First-principles data

When the (100) facet of LaCuO3 in P21/c (thickness t = 12.8 Å) is calculated with HISS, the calculated lowest direct band-gap energy E_dir is 3.477 eV. We ran HSE06+D3 on a 2D sheet of BiSb2GaTe6 in Cm (3-layer-thick film) and found that its cleavage energy Ecl is 0.24 J/m2. We ran optPBE-vdW on a 2D sheet of 4H-silver(I) iodide (3-layer-thick film) and found that its calculated lowest direct band-gap energy E_dir is 1.683 eV. In the lab, bulk AgI (wurtzite, P63mc) shows a band gap of 2.8 eV (300 K). We ran HISS on Ti3Si2Ge4 in C2 and found that its electronic DOS in a window of about ±0.4 eV centered on the Fermi energy is 0.305 states/eV per atom and its mixing enthalpy with respect to P6222 TiSi2 and P6222 TiGe2 is 19.19 meV/atom. We ran PBEsol on the (10-10) facet of CdZn2S3 in P31m (thickness t = 17.5 Å) and found that its ionization potential is 5.92 eV. When a neutral gold antisite on the copper site in MnAu5Cu2 in Pbam (periodic cell with 32 atoms) is calculated with r2SCAN, the electronic DOS in a window of about ±0.4 eV centered on the Fermi energy is 0.299 states/eV per atom, the spin polarisation of the electronic states near the Fermi level is -12.44 %, the total spin moment per cell is 17.85 μB and the maximum local spin moment is 4.305 μB. When the (100) facet of K2CuVS4 in Fddd (thickness t = 5.3 Å) is calculated with HSE06, the ionization potential is 4.23 eV. We ran r2SCAN on Y2Co3Ge in P63/mmc and found that its formation energy is -0.23 eV per atom. We ran HISS on a neutral vacancy on the scandium sublattice (site 3 of 3) in Mg2Sc3GaO8 in Cm (periodic cell with 28 atoms) and found that its calculated largest Eg near the Fermi energy is 2.313 eV, its calculated HOMO-LUMO energy gap ΔEHL is 0.448 eV, its total spin moment per cell is 3 μB and its maximum local spin moment is 0.710 μB. We ran r2SCAN on the (100) facet of Sr2HfS4 in Pbam (thickness t = 10.9 Å) and found that its calculated lowest direct band-gap energy E_dir is 1.904 eV. We ran r2SCAN+SOC on the (10-10) surface of Sc3Rh2PdGa3 in P-62m (12.4 Å film) and found that its WF is 3.85 eV. We ran PBEsol on a neutral vacancy on the gallium sublattice (12-fold site) in DyCoGa5 in P4/mmm (periodic cell with 28 atoms) and found that its electronic DOS in a window of about ±0.4 eV centered on the Fermi energy is 0.999 states/eV per atom, its spin polarisation of the electronic states near the Fermi level is -60.26 %, its total spin moment per cell is 18.91 μB and its maximum local spin moment is 4.748 μB. We ran rVV10 on Mo3S2Se4 in Cm and found that its average volume per atom is 20.3 Å^3/atom. When the (001) facet of Ta6W5Al in Immm (thickness t = 13.6 Å) is calculated with HSE06 (remark: doubtful: it includes the strain energy of another functional's geometry), the surface energy is 3.28 J/m2. We ran WC on the (100) facet of Pd2NiAu3Sn6 in C2/m (thickness t = 10.8 Å) and found that its electronic DOS in a window of about ±0.2 eV centered on the Fermi energy is 0.514 states/eV per atom. When Mn2IrO4 in Cmmm is calculated with vdW-DF-cx, the electronic DOS in a window of about ±0.4 eV centered on the Fermi energy is 0.280 states/eV per atom, the spin polarisation of the electronic states near the Fermi level is 62.54 % and the maximum local spin moment is 4.030 μB. When Mn4Al3Zn in I4/mmm is calculated with r2SCAN, the magnetic moment is 1.45 μB per atom. We ran HSE06 on the (11-20) facet of NaTl2CrCl6 in P-3m1 (thickness t = 10.3 Å) and found that its ionization potential is 7.79 eV. When the (001) facet of Ca2W2N5 in C2/m (thickness t = 5.7 Å) is calculated with optB88-vdW, the WF is 2.76 eV. We ran r2SCAN on a neutral vacancy on the indium sublattice in NbMn4In in F-43m (periodic cell with 24 atoms) and found that its electronic DOS in a window of about ±0.4 eV centered on the Fermi energy is 0.591 states/eV per atom, its spin polarisation of the electronic states near the Fermi level is -18.77 % and its maximum local spin moment is 3.818 μB. When Sc4GeSe3 in I4/mmm is calculated with PBEsol, the electronic DOS in a window of about ±0.4 eV centered on the Fermi energy is 0.415 states/eV per atom. We ran PET-OMAD-S (machine-learned potential) on a neutral Te vacancy (site 2 of 2) in Cd3Zn3S4Te2 in P3m1 (36-atom cell, from the pure elements) and found that its E_f is 2.90 eV. When a neutral silicon antisite on the zinc site (next to 8 Sc and 6 Zn) in Sc4Zn3Si in R-3m (pure-element reservoirs, 32-atom supercell) is calculated with PET-MAD-S 1.6 (machine-learned potential), the E_f is -0.57 eV. When the (100) surface of Rb2MgCl2Br2 in I4/mmm (12.5 Å film) is calculated with PBEsol, the surface energy is 0.21 J/m2. We ran r2SCAN+rVV10+SOC on a 2D sheet of TiSnTaS6 in Cm (layer count 1) and found that its WF is 5.68 eV. We ran AM05 on ordered Sc2Te0.5Se2.5 in C2 (remark: doubtful: it includes the strain energy of another functional's geometry) and found that its formation energy is -1.62 eV per atom. We ran HSE06 on Ca2SnS4 in Pbam and found that its calculated lowest direct band-gap energy E_dir is 1.856 eV. When Cs3Rb2CuSb2 in R-3m is calculated with r2SCAN, the bulk modulus K is 15 GPa. We ran r2SCAN on sulfur replacing phosphorus (site 1 of 2) in LaYIr2P2O2 in P4mm (substituted fraction x = 1/8) and found that its lattice parameter a is 3.966 Å, its lattice parameter c is 8.456 Å, its mean dopant-site bond length (CN = 4) is 2.755 Å and its ΔV_atom/V_atom is 0.976 %. We ran PBEsol on the (001) facet of FeCo2 in C2/m (thickness t = 15.8 Å) and found that its surface energy is 3.02 J/m2. We ran PET-MAD-S 1.6 (machine-learned potential) on CuAu-ordered copper indium disulfide in P-4m2 and found that its average volume per atom is 21.2 Å^3/atom. Experimentally, CuInS2 (I-42d) has a volume of 21.20 Å³/atom (diffraction). We ran HSE06 on a neutral He interstitial in La3YSb4 in Cmmm (32-atom cell, from the pure elements) (remark: doubtful: it includes the strain energy of another functional's geometry) and found that its E_f is 1.23 eV.